Q: What does DFT (PBEsol) give for a gold atom occupying a palladium lattice site (AuPd) (next to 2 In, 3 Mn, 1 Pd and 6 Rh) in MnRh$_{2}$Pd$_{2}$In (space group Pm) (25% Au)?
A: The unit-cell parameter a is 5.518 Å, the unit-cell edge length b is 3.933 Å, the c-axis lattice parameter is 8.254 Å, the mean dopant–neighbour distance over the 12 closest atoms is 2.769 Å and the atomic volume change ΔΩ/Ω$_{0}$ is 1.461 %.

Measurements on C (Fd-3m) find a band gap of 5.5 eV (diamond, 300 K).
Q: What does DFT (PBE) give for C (space group Fd-3m)?
A: The calculated largest gap near E$_{F}$ is 4.116 eV and the calculated energy separation between the highest filled and lowest empty states is 4.116 eV.

Q: What does DFT (r2SCAN) give for an antimony atom occupying a tin lattice site (SbSn) in Sn$_{3}$SiGe$_{4}$ (space group P$\bar{4}$3m) (1 in 12)?
A: The unit-cell parameter a is 5.997 Å, the mean dopant–neighbour distance over the 4 closest atoms is 2.681 Å and the atomic volume change ΔΩ/Ω$_{0}$ is 0.923 %.

Q: What does DFT (PBE) give for a neutral Sc vacancy in ScHfSi (space group P63/mmc) (36-atom cell, from the pure elements) (remark: doubtful: it includes the strain energy of another functional's geometry)?
A: The ΔE$_{f}$ is 1.57 eV.

Q: What does DFT (PBE) give for a (001) slab of B32 NaIn (5.6 Å film)?
A: The average nearest-neighbor distance ⟨d$_{NN}$⟩ is 3.255 Å, the separation of the film's two opposite outermost atomic planes is 4.398 Å and the shortest interatomic contact is 3.166 Å.

Task: estimate the revPBE result for an antimony atom occupying a germanium lattice site (SbGe) (next to 1 Mo, 5 Si and 4 W) in W$_{2}$MoGe$_{2}$Si$_{4}$ (space group Cm) (1 in 6).
Answer: average DOS within approximately ±0.4 eV of the Fermi level 0.198 states/eV per atom

Task: estimate the EAM (force field) result for CoAl$_{6}$ (space group I4/mmm).
Answer: Voigt–Reuss–Hill shear modulus 32.70 GPa, E$_{VRH}$ 86.47 GPa, C$_{11}$ 139.2 GPa, C$_{12}$ 55.69 GPa, C$_{13}$ 64.03 GPa and C$_{33}$ 93.89 GPa

Q: What does DFT (PBEsol) give for a neutral fluorine interstitial (F$_{\mathrm{i}}$) in RbKRhF$_{6}$ (space group F$\bar{4}$3m) (36-atom cell, from the pure elements)?
A: The ΔE$_{f}$ is 0.53 eV.

Task: estimate the HSE06@PBE result for CdMgSSe (space group R3m).
Answer: calculated bandgap energy 2.49 eV

Task: estimate the optB86b-vdW result for a (001) slab of HfPtSi (space group Pnma) (18.7 Å film) (remark: doubtful: it includes the strain energy of another functional's geometry).
Answer: surface energy per unit area 2.65 J m-2

Task: estimate the DFT (PBEsol) result for AuCuSn$_{2}$ (space group P312).
Answer: average DOS within approximately ±0.4 eV of the Fermi level 0.349 states/eV per atom

Task: estimate the DFT (r2SCAN) result for a (11$\bar{2}$0) slab of Na$_{2}$ClBr (space group R$\bar{3}$m) (4.0 Å film).
Answer: calculated bandgap energy 4.92 eV

Task: estimate the DFT-LDA result for a neutral sulfur vacancy (VS) (next to 3 Cd and 3 Pb) in Pb$_{2}$CdS$_{2}$Se (space group P3m1) (24-atom cell, from the pure elements).
Answer: ΔE$_{f}$ 2.49 eV

Task: estimate the vdW-DF2 result for a neutral S-on-Pd antisite in a sheet of PdS2 (24-atom cell, S-rich) (remark: doubtful: it includes the strain energy of another functional's geometry).
Answer: ΔE$_{f}$ 0.86 eV

Q: What does DFT (r2SCAN) give for the (100) surface of LaPd2Ge2 (space group I4/mmm) (8.8 Å film)?
A: The average DOS within approximately ±0.2 eV of the Fermi level is 0.596 states/eV per atom.

Task: estimate the DFT (r2SCAN) result for a (100) slab of Sc$_{2}$GaAl$_{3}$N$_{6}$ (space group C2/m) (13.6 Å film).
Answer: electron affinity (EA) 2.75 eV

Experiment gives Sb2Te3 (R-3m) a volume of 31.97 Å³/atom (302 K, diffraction).
Task: estimate the PET-OMat-S+D3(BJ) (machine-learned potential) result for Sb2Te3 (space group R-3m).
Answer: volume 31.9 Å^3/atom

Q: What does vdW-DF-cx give for a (100) slab of IrPtSi$_{2}$ (space group Pmn2$_{1}$) (7.1 Å film)?
A: The average DOS within approximately ±0.4 eV of the Fermi level is 0.444 states/eV per atom.

Q: What does DFT-LDA give for an atomically thin sheet of ZrSnS$_{4}$ (space group C2/m) (2 layers)?
A: The valence band maximum below the vacuum level is 6.66 eV.

Task: estimate the DFT (PBEsol) result for a (100) slab of CdBiS$_{2}$Br (space group C2/m) (13.3 Å film).
Answer: valence band maximum below the vacuum level 5.03 eV

Q: What does DFT (PBE) give for the (100) surface of LiP5 (space group Pna21) (10.5 Å film)?
A: The valence band maximum below the vacuum level is 4.47 eV.

In the lab, SnO (P4/nmm) shows a smallest direct gap of 2.27 eV.
Task: estimate the optB88-vdW result for alpha-SnO (space group P4/nmm).
Answer: calculated lowest direct band-gap energy E$_{dir}$ 1.965 eV

Task: estimate the DFT (PBEsol) result for bcc tantalum metal.
Answer: average DOS within approximately ±0.4 eV of the Fermi level 1.267 states/eV per atom

Task: estimate the DFT (PBEsol) result for a neutral oxygen vacancy (VO) (next to 1 Mg and 3 Zn) in MgCdZn$_{4}$O$_{6}$ (space group Pmm2) (24-atom cell).
Answer: mean outward displacement of first-shell atoms from the defect site -0.109 Å and max. displacement of host atoms 0.290 Å

Q: What does PW91 give for fcc metallic lithium?
A: The average DOS within approximately ±0.4 eV of the Fermi level is 0.473 states/eV per atom.

Q: What does DFT (PBE) give for a (111) slab of L12 Fe$_{3}$Pd (4.3 Å film)?
A: The work function φ is 4.66 eV.

Q: What does DFT (PBEsol) give for a (11$\bar{2}$0) slab of Mg$_{3}$STe$_{2}$ (space group P3m1) (6.5 Å film)?
A: The valence band maximum below the vacuum level is 5.66 eV.

Experimentally, bulk CuSe2 (phase not stated) has a band gap of 0 eV (a metal, no gap).
Q: What does DFT-LDA give for a (100) slab of marcasite-type copper diselenide (12.4 Å film)?
A: The calculated bandgap energy is 0.00 eV.

Task: estimate the PBE+D3(BJ) result for Pt$_{4}$Se$_{4}$Te$_{3}$S (space group P3m1).
Answer: formation energy -0.38 eV atom⁻¹

Q: What does WC give for SnGeSi$_{2}$O$_{8}$ (space group P$\bar{1}$) (remark: doubtful: it includes the strain energy of another functional's geometry)?
A: The formation energy referenced to the P21/c phases of GeSiO$_{4}$ and SnSiO$_{4}$ is 18.40 meV atom⁻¹.

Q: What does hybrid DFT (HSE06) give for the (100) surface of Sc5InN6 (space group C2/m) (6.8 Å film)?
A: The electron affinity (EA) is 2.36 eV.

Q: What does DFT (PBE) give for the (110) surface of Heusler Ni2MnSn (space group Fm-3m) (4.3 Å film) (remark: doubtful: differences from other cells or methods may come from unequal k-meshes, smearings or other settings)?
A: The maximum atom-resolved spin moment is 3.719 μ_B.